{"formula": "WRe3S2Se6", "sg": "P3m1", "xc": "rVV10", "volumetric mass density [g/cm3]": 8.747, "mean NN distance [Å]": 2.519, "a-axis lattice constant [Å]": 3.298, "unit-cell parameter c [Å]": 25.81, "average of the 6 shortest interatomic distances from the Re site [Å]": 2.542}
{"formula": "Ta2Ga", "sg": "P6_3/mmc", "xc": "DFT (PBE)", "formation energy from the elements [eV/atom]": -0.10}
{"formula": "Pb3SnTi2O9", "sg": "Pmm2", "xc": "SCAN", "remark": "doubtful", "directionally averaged hole effective mass (harmonic mean) [m_0]": 0.565}
{"formula": "ZrSn3S8", "sg": "R-3m", "xc": "PET-OMAD-S+D3(BJ) (machine-learned potential)", "C44 [GPa]": 24.11, "isotropic Poisson ratio (VRH)": 0.242, "vL (polycrystal) [km s⁻¹]": 4.279, "transverse sound velocity vt of the polycrystalline aggregate [km s⁻¹]": 2.497, "Debye temperature from elastic constants [K]": 295.6}
{"formula": "ZrMoN2", "sg": "Pmma", "xc": "r2SCAN meta-GGA", "DOS within ~0.4 eV of EF [states/eV per atom]": 0.318}
{"formula": "α-CsPbI3", "sg": "Pm-3m", "case": "at 3 GPa", "xc": "GW (G₀W₀@PBE)", "calculated direct gap Eg,dir [eV]": 1.701}
{"formula": "Ba2SrIrO6", "sg": "Fm-3m", "case": "uniaxial ε_[001] = -3%, ε⊥ = 0", "xc": "DFT (PBEsol)", "remark": "not the ground state; doubtful", "DOS within ~0.2 eV of EF [states/eV per atom]": 0.862, "spin polarization near the Fermi level [%]": 25.68}
{"formula": "In3GaN4", "sg": "Pmmm", "case": "at 3 GPa", "xc": "DFT (PBEsol)", "volumetric mass density [g/cm3]": 6.908, "mean NN distance [Å]": 2.141, "first-shell ⟨d⟩ at the N site [Å]": 2.519}
{"formula": "In3GaPAs3", "sg": "Pm", "xc": "DFT (PBEsol)", "a-axis lattice constant [Å]": 5.934, "length of lattice vector b [Å]": 4.190, "unit-cell parameter c [Å]": 16.78, "volumetric mass density [g/cm3]": 5.334, "mean NN distance [Å]": 2.516, "β (conventional cell) [deg]": 90.06}
{"formula": "boron subarsenide (B6As)", "xc": "PW91", "remark": "doubtful: it includes the strain energy of another functional's geometry", "formation energy from the elements [eV/atom]": -0.17}
{"formula": "corundum-type Mg4Ta2O9", "sg": "P-3c1", "case": "+1.2% biaxial strain in the (11-20) plane", "xc": "HSE06@PBE", "calculated E_gap [eV]": 6.18}
{"formula": "PtGe2", "sg": "Pnnm", "xc": "DFT (PBEsol)", "formation energy from the elements [eV/atom]": -0.39}
{"formula": "AuCuGa2O4", "sg": "P-6m2", "xc": "DFT (PBEsol)", "a-axis lattice constant [Å]": 2.988, "unit-cell parameter c [Å]": 11.86, "volumetric mass density [g/cm3]": 8.400, "mean NN distance [Å]": 1.948, "shortest center-to-vertex distance in the Ga coordination polyhedron [Å]": 1.993, "longest Ga–neighbour distance in the first coordination sphere [Å]": 1.999}
{"formula": "Pt3PdGe2Si2", "sg": "Pm", "case": "[100] axis strained uniaxially by +0.8%", "xc": "r2SCAN meta-GGA", "V/N [Å³/atom]": 15.8}
{"formula": "1T-HfSe2", "case": "-1% biaxial strain parallel to (0001)", "xc": "HSE06@PBE", "calculated direct gap Eg,dir [eV]": 2.123, "observed": "unstrained HfSe2 (1T, P-3m1): smallest direct gap = 2.02 eV (reflectivity)"}
{"formula": "Cs2Cu2Cl3I3", "sg": "Cm", "xc": "DFT (PBE)", "formation energy from the elements [eV/atom]": -0.96}
{"formula": "CaMgF4", "sg": "P4/mmm", "xc": "DFT-LDA", "calculated E_gap [eV]": 6.33}
{"formula": "LiAlO2", "sg": "R-3m", "xc": "PBEsol+D3", "calculated direct gap Eg,dir [eV]": 3.901}
{"formula": "Pb2ZrNbO6", "sg": "Fm-3m", "case": "+1.6% biaxial strain parallel to (001)", "xc": "DFT (PBE)", "DOS within ~0.2 eV of EF [states/eV per atom]": 0.365}
{"formula": "sudburyite (PdSb)", "sg": "P63/mmc", "case": "started as P63/mmc", "xc": "DFT (PBE)", "bulk elastic modulus [GPa]": 105}
{"formula": "CdMn4P4S", "sg": "I4/mmm", "xc": "DFT (PBEsol)", "formation energy from the elements [eV/atom]": 0.01}
{"formula": "RhCoAl2", "sg": "P4/mmm", "xc": "DFT (PBEsol)", "calculated E_gap [eV]": 0.00}
{"formula": "PbSrTi2O6", "sg": "Fm-3m", "xc": "DFT (PBEsol)", "conduction-band effective mass [m_0]": 0.58}
{"formula": "Nb3VO8", "sg": "Cmmm", "xc": "r2SCAN meta-GGA", "remark": "not the ground state; doubtful: differences from other cells or methods may come from unequal k-meshes, smearings or other settings", "highest spin moment of any atom [μ_B]": 1.775}